First-principles data

| compound | space group | case | method | orientation-averaged phonon thermal conductivity at 300 K [W/(m K)] | basal-plane (⊥ c) lattice thermal conductivity at T = 300 K [W/(m K)] | c-axis component of the lattice thermal conductivity tensor at 300 K [W/(m K)] | isotropic average of the lattice thermal conductivity tensor at 300 K in the absence of isotopic disorder [W/(m K)] | experiment |
|---|---|---|---|---|---|---|---|---|
| delafossite ScCuO2 | R-3m | -3.6% uniaxial strain along [0001] | PET-MAD-S 1.6 (machine-learned potential) | 16.73 | 16.47 | 17.25 | 16.98 | - |
| kesterite Cu2Se4SnZn | I-4 | -1% biaxial strain in the (001) plane | PET-MAD-S 1.6 (machine-learned potential) | 5.761 | 5.667 | 5.950 | 5.817 | unstrained Cu2Se4SnZn (I-4): thermal conductivity 3.2 W/(m K), thermal conductivity 3.3 W/(m K) (300 K) |